Calculated properties

AM05 gives S replacing I in KIF$_{4}$ in Fmmm (1 of 4 replaced) a calculated widest gap near the Fermi level of 1.203 eV and a calculated gap between filled and empty levels of 1.203 eV.
LDA predicts that As replacing S in Sn$_{2}$PtSSe$_{5}$ in P3m1 (1 of 4 replaced) (remark: doubtful: it includes the strain energy of another functional's geometry) has a substitution energy of 0.4 eV.
HSE06@PBE predicts that N replacing O (next to 2 Ge and 1 Si) in ordered Ge$_{0.5}$Si$_{0.5}$O$_{2}$ in Cmmm (1 of 16 replaced) (remark: doubtful) has a calculated widest gap near the Fermi level of 2.545 eV.
SevenNet-0+D3(BJ) (machine-learned potential) predicts that a neutral O vacancy (site 1 of 2) in SiO2 in P6322 (36-atom cell, O-rich) (remark: doubtful: the cell's symmetry or starting geometry may have kept it from a lower structure) has a formation energy of 5.2 eV.
MACE-MPA-0+D3(BJ) (machine-learned potential) predicts that MgZnSnO$_{4}$ in Pmc2$_{1}$ has a bulk modulus of 94 GPa.
r2SCAN+rVV10 gives the (11$\bar{2}$0) facet of Zr$_{2}$CS MAX phase (8.6 Å thick) a calculated band gap of 0.0 eV. As measured, bulk Zr2CS (211 MAX phase, hexagonal, P63/mmc) has a band gap of 0 eV (metallic, no gap).
GGA-PBEsol predicts that Sr2ZrTiO6 in I4/m has a lattice constant a of 5.618 Å and a lattice constant c of 8.084 Å.
GGA-PBEsol predicts that Ge replacing Al (site 2 of 3) in GaAl$_{6}$ in R$\bar{3}$m (1 of 24 replaced) has a lattice constant a of 2.865 Å, a lattice constant c of 48.40 Å, a mean distance from the doped site to its 12 nearest neighbours of 2.862 Å and a change in volume per atom of 0.323 %.
HSE06@PBE gives the (010) facet of Al$_{4}$P$_{2}$AsSb in Cm (4.1 Å thick) a calculated smallest direct gap of 2.762 eV.
r²SCAN gives Pb$_{2}$NbTiO$_{6}$ in Pmm2 a density of states within about 0.4 eV of the Fermi level of 0.252 states/eV per atom.
GGA-PBEsol gives the (110) facet of WMoN in P2/m (7.4 Å thick) a calculated band gap of 0.0 eV.
EAM (force field) predicts that dhcp Ag has a volume of 17 Å³ per atom. In experiments on Ag (P63/mmc), the volume is 18.04 Å³/atom (diffraction).
GGA-PBE gives the (11$\bar{2}$0) facet of CSi$_{7}$ in P3m1 (9.1 Å thick) an ionization potential of 4.9 eV.
r²SCAN predicts that ordered AlP$_{0.5}$Sb$_{0.5}$ in P3m1 has a calculated widest gap near the Fermi level of 0.752 eV and a calculated gap between filled and empty levels of 0.752 eV.
PET-OMat-S (machine-learned potential) gives In2GaSb3 in I-4m2 a volume of 34 Å³ per atom.
GGA-PBEsol predicts that Ag$_{4}$AlGa$_{3}$O$_{8}$ in R$\bar{3}$m has an elastic constant C44 of 17.11 GPa, an energy of mixing from AgGaO2 and AgAlO2 in the R-3m structure of 4.561 meV/atom and a Poisson's ratio (Hill average) of 0.352.
GGA-PBEsol gives the (110) facet of Ca$_{2}$Ti$_{2}$MnO$_{8}$ in C2/m (5.2 Å thick) an electron affinity of 3.7 eV.
LDA predicts that a neutral Ge-on-Cr antisite defect in a sheet of GeCr$_{2}$SiSe$_{6}$ (relative to the pure elements, supercell of 30 atoms) (remark: doubtful: it includes the strain energy of another functional's geometry) has a formation energy of 0.7 eV.
GGA-PBE predicts that Al3InN4 in Pm-3m has an energy of mixing from AlN and InN in the Fm-3m structure of 264.7 meV/atom.
SevenNet-0 (machine-learned potential) gives a neutral vanadium-on-Ta antisite defect in TaNbVN$_{3}$ in P3 (relative to the pure elements, supercell of 36 atoms) a formation energy of 0.3 eV.
r2SCAN+rVV10 predicts that ordered WS$_{1.5}$Se$_{0.5}$ in Pm (remark: doubtful) has a mean electron effective mass of 0.55 electron masses.
GGA-PBE gives Sb_Ge in tetragonal Ce1 Cu2 Ge2 in I4/mmm (1/10 substitution) a lattice constant a of 4.189 Å, a lattice constant c of 10.34 Å, a mean distance from the doped site to its 5 nearest neighbours of 2.647 Å and a change in volume per atom of 2.427 %.
GGA-PBE gives the (11$\bar{2}$0) facet of ordered In$_{0.8}$Al$_{0.2}$P in R3m (6.2 Å thick) a mean distance to the nearest neighbour of 2.497 Å, a distance between the film's outermost nuclei of 4.701 Å and a shortest distance between two atoms of 2.333 Å.
rSCAN gives the (110) facet of MgLiBi in F$\bar{4}$3m (9.3 Å thick) (remark: doubtful: the cells may differ in a second way, such as a distortion that only some of them made, so their differences needn't come from the stated change) an electron affinity of 3.2 eV.
r²SCAN predicts that GeSi2C2Sn in P3m1 has a formation energy of 0.4 eV per atom.
LDA gives a sheet of MnP2SnSeS5 (remark: doubtful: the cell and its end members may not have kept one structure) an energy of mixing from MnP2SnS6 and MnP2SnSe6 as such sheets of 1.048 meV/atom.
HSE06@PBE predicts that rock-salt SrO in Fm$\bar{3}$m has a calculated smallest direct gap of 5.135 eV. Experiment gives SrO (Fm-3m) a smallest direct gap of 5.79 eV (NaCl structure, 2 K, at X).
GGA-PBE predicts that the (010) facet of TiNbSi$_{4}$ in P2$_{1}$/m (5.4 Å thick) (remark: doubtful: it includes the strain energy of another functional's geometry) has a surface energy of 1.6 J/m².
GGA-PBEsol predicts that InScO3 in R32 has a formation energy of -2.6 eV per atom.
GGA-PBEsol predicts that Zn substituting for Li in LiBaF3 in Pm-3m (1 in 8) has a lattice constant a of 3.991 Å, a mean distance from the doped site to its 6 nearest neighbours of 2.022 Å and a change in volume per atom of 2.799 %.
r2SCAN+rVV10 gives the (110) surface of η-AuSn4 in Ccce (11.5 Å film) (remark: doubtful: it includes the strain energy of another functional's geometry) a surface energy of 0.6 J/m².
GGA-PBE gives ordered Sn$_{0.125}$Si$_{0.875}$ in P$\bar{4}$3m a highest zone-centre vibration of the computed cell of 469.3 cm⁻¹ and an energy of mixing from Si and Sn in the Fd-3m structure of 80.74 meV/atom.